Calculated properties

1. GeN8Si2Sn3 in No. 5, uniaxial ε_[010] = +1.6%, ε_⊥ = 0: PBE mean distance to the nearest neighbour 1.829 Å, shortest distance from Ge to its first shell of neighbours 1.917 Å, longest distance from Ge to its first shell of neighbours 1.922 Å
2. cubic perovskite O3PbSn: r2SCAN0 computed smallest direct gap 5.678 eV; vs experiment: O3PbSn (Fd-3m): band gap = 2.8 eV (powder, UV-vis diffuse reflectance)
3. Se4TaZr, nanosheet: PBE mean distance to the nearest neighbour 2.633 Å, height between the outermost atoms 3.282 Å, lattice constant a 3.632 Å, lattice constant b 6.311 Å, mean distance from the Zr site to its 6 nearest neighbours 2.692 Å
4. Li2Be2SiS in P4mm: HSE06@PBE computed band gap 1.1 eV
5. CdO3Se in No. 62, biaxially strained by +2.4% in the (010) plane: PBEsol computed band gap 3.2 eV
6. In2TeSe in Cm: PBE0@PBE computed smallest direct gap 1.447 eV
7. Sr2HfSnO6 in Fm-3m: WC computed band gap 4.0 eV
8. hexagonal Ag2O, biaxially strained by +1.5% in the (0001) plane: PBEsol (remark: without LO-TO splitting) highest zone-center phonon 323 cm⁻¹; vs experiment: unstrained Ag2O (Pn-3m): highest zone-centre phonon = 540 cm⁻¹ (powder, 300 K, far-infrared absorption)